{"compound": "Te", "system": "(0001) film, about 8 Å thick, with Se for the outermost Te", "method": "r2SCAN+D3(BJ)", "density of states within about 0.2 eV of the Fermi energy [states/eV per atom]": 0.421}
{"compound": "FeNiB2", "space_group": "Pmn2_1, No. 31", "system": "(010)-oriented surface, film 5.1 angstroms in thickness", "method": "DFT-LDA", "remark": "doubtful: it includes the strain energy of another functional's geometry", "surface formation energy [J m⁻²]": 3.20}
{"compound": "hafnium(IV) bromide (HfBr4)", "space_group": "P2/c, No. 13", "method": "DFT-LDA", "remark": "doubtful", "hole conductivity effective mass (directional harmonic mean) [m0]": 1.131}
{"compound": "CSi4", "space_group": "C2/m, No. 12", "system": "(010)-oriented surface, film 7.0 angstroms in thickness", "method": "GGA-PBEsol", "mean nearest-neighbour (NN) spacing [Å]": 1.981, "vertical distance between the film's topmost and bottommost nuclei [Å]": 6.395, "shortest interatomic distance [Å]": 1.416}
{"compound": "Zr2Ti3N5", "space_group": "C2/m", "system": "(001) surface, 19.5 Å film", "method": "GGA-PBEsol", "mean nearest-neighbour (NN) spacing [Å]": 2.087, "vertical distance between the film's topmost and bottommost nuclei [Å]": 18.47, "shortest interatomic distance [Å]": 1.946}
{"compound": "M'-YTaO4", "space_group": "P2/c", "system": "(010) surface, 16.3 Å film", "method": "PW91", "surface formation energy [J m⁻²]": 0.68}
{"compound": "ZrTa2C3", "space_group": "P-3m1, No. 164", "method": "GGA-PBEsol", "density of states within about 0.4 eV of the Fermi energy [states/eV per atom]": 0.292}
{"compound": "Ta3In5", "space_group": "Im-3m, No. 229", "method": "GGA-PBEsol", "density of states within about 0.4 eV of the Fermi energy [states/eV per atom]": 0.841}
{"compound": "V2FeCoPd6Ni6", "space_group": "I-42m, No. 121", "method": "rSCAN", "density of states within about 0.4 eV of the Fermi energy [states/eV per atom]": 0.840, "degree of spin polarisation around E_F [%]": -24.25, "highest spin magnetic moment among all atomic sites [μ_B]": 3.346}
{"compound": "TiF2Br2", "space_group": "Cmmm, No. 65", "method": "PBE+D3(BJ)", "volume [Å³/atom]": 24.6}
{"compound": "Zr2AlC MAX phase", "space_group": "P63/mmc", "system": "neutral Al vacancy, 32-atom cell", "method": "r²SCAN", "density of states within about 0.4 eV of the Fermi energy [states/eV per atom]": 0.402}
{"compound": "zinc-blende copper monochloride", "space_group": "F-43m, No. 216", "method": "GFN1-xTB (tight binding)", "Voigt–Reuss–Hill shear modulus [GPa]": 12.63, "VRH-averaged elastic modulus E [GPa]": 35.40, "C11 [GPa]": 69.53, "C12 [GPa]": 54.81, "C44 [GPa]": 18.14, "Poisson's ratio (Voigt–Reuss–Hill average)": 0.401, "measured": "shear modulus = 8.78 GPa (zincblende, Hill average from single-crystal stiffnesses, ultrasonic pulse), Young's modulus = 24.8 GPa, C11 = 45.4 GPa (single crystal, 300 K), C12 = 36.3 GPa (sphalerite), C44 = 13.6 GPa (nantokite), Poisson's ratio = 0.396 (zincblende, Hill average from single-crystal stiffnesses, ultrasonic pulse)"}
{"compound": "aluminum orthotantalate (AlTaO4)", "space_group": "Pbcn, No. 60", "system": "(010)-oriented surface, film 11.3 angstroms in thickness", "method": "GGA-PBEsol", "ionization potential (IP) [eV]": 7.12}
{"compound": "Co2I3Cl", "system": "2D sheet", "method": "optB86b-vdW", "remark": "doubtful", "workfunction [eV]": 5.75}
{"compound": "GaAlNAs", "space_group": "P3m1, No. 156", "system": "(11-20)-oriented surface, film 7.2 angstroms in thickness", "method": "GGA-PBE", "computed E_g^dir [eV]": 0.498}
{"compound": "NaSrP", "space_group": "P-62m, No. 189", "method": "GGA-PBEsol", "unit-cell edge length a [Å]": 7.600, "unit cell dimension c [Å]": 4.445, "theoretical density [g/cm^3]": 3.172, "mean nearest-neighbour (NN) spacing [Å]": 2.987, "mean bond length at the Sr site for 11-fold coordination [Å]": 3.353}
{"compound": "WSTe", "space_group": "P-3m1, No. 164", "method": "DFT-LDA", "computed E_g^dir [eV]": 1.472}
{"compound": "SnSi3Ge2C2", "space_group": "Cm, No. 8", "method": "PET-MAD-S 1.6 (machine-learned potential)", "transverse elastic wave velocity in the polycrystal [km s⁻¹]": 3.739, "Debye temperature Θ_D from the average sound velocity [K]": 484.9}
{"compound": "AlBN2", "space_group": "P3m1, No. 156", "system": "neutral vacant boron site (VB), -1% biaxial strain in the (0001) plane, 36-atom supercell", "method": "r²SCAN", "remark": "doubtful", "net spin magnetisation per cell [μ_B]": 3}
{"compound": "W2MoN3", "space_group": "R32, No. 155", "system": "neutral interstitial boron atom (B_i), relative to the pure elements, supercell of 24 atoms", "method": "PET-MAD-S 1.6 (machine-learned potential)", "energy of formation [eV]": 3.09}
{"compound": "ZnTe", "space_group": "F-43m", "system": "(110) surface, 17.5 Å film", "method": "HSE06@PBE", "computed E_g^dir [eV]": 2.348, "measured": "bulk ZnTe (sphalerite, F-43m): band gap = 2.25 eV (at Γ)"}
{"compound": "HfTi5N6", "space_group": "P2/m, No. 10", "system": "tungsten-for-titanium substitution (WTi) (site 3 of 3), 20% W-doped", "method": "LAK", "density of states within about 0.4 eV of the Fermi energy [states/eV per atom]": 0.382}
{"compound": "GaPO4", "space_group": "I-4", "system": "(100) surface, 10.0 Å film", "method": "GGA-PBE", "computed E_g^dir [eV]": 3.127, "measured": "bulk GaPO4 (P3121): band gap = 7.1 eV"}
{"compound": "Li4MgHg2Ge", "space_group": "R3m, No. 160", "system": "aluminum-for-mercury substitution (AlHg) (8-fold site), 1 out of 8", "method": "r²SCAN", "remark": "doubtful: it includes the strain energy of another functional's geometry", "substitutional energy [eV]": 0.61}
{"compound": "GaB2AsSb2", "space_group": "Cm, No. 8", "system": "neutral antisite gallium on the boron sublattice (GaB), relative to the pure elements, supercell of 30 atoms", "method": "GGA-PBE", "remark": "doubtful: it includes the strain energy of another functional's geometry", "energy of formation [eV]": -0.02}
{"compound": "β-cristobalite SiO2", "space_group": "I-42d", "system": "(110) surface, 8.8 Å film", "method": "PBE0@PBE", "electron affinity (EA) [eV]": 3.49, "measured": "SiO2 (phase not stated): electron affinity = 0.9 eV"}
{"compound": "TaW", "space_group": "Cmmm, No. 65", "method": "r²SCAN", "remark": "doubtful: it includes the strain energy of another functional's geometry", "E_f [eV per atom]": -0.05}
{"compound": "L21 ScCu2In", "system": "aluminum-for-indium substitution (AlIn), 1 out of 8", "method": "r²SCAN", "unit-cell edge length a [Å]": 6.343, "doped-site bond distance d_avg, averaged over the 8 nearest neighbours [Å]": 2.623, "relative change in volume per atom [%]": -1.207}
{"compound": "W3MoSe4Te4", "space_group": "Pm, No. 6", "system": "tantalum-for-tungsten substitution (TaW) (next to 4 Se, 2 Te and 2 W), 1 out of 6", "method": "r²SCAN", "remark": "doubtful: it includes the strain energy of another functional's geometry", "substitutional energy [eV]": -0.77}
{"compound": "HfPtSe3Te", "space_group": "Pm", "system": "sheet, 1 layer", "method": "GGA-PBEsol", "remark": "doubtful", "workfunction [eV]": 4.47}
{"compound": "L12-ordered Fe3Pt", "system": "(111)-oriented surface, film 8.5 angstroms in thickness", "method": "GGA-PBE", "degree of spin polarisation around E_F [%]": -61.70, "highest spin magnetic moment among all atomic sites [μ_B]": 2.761}
{"compound": "germanium-I", "system": "(110)-oriented surface, 16.1 Å layer with hydrogen surface passivation", "method": "BLYP", "computed E_g^dir [eV]": 0.590}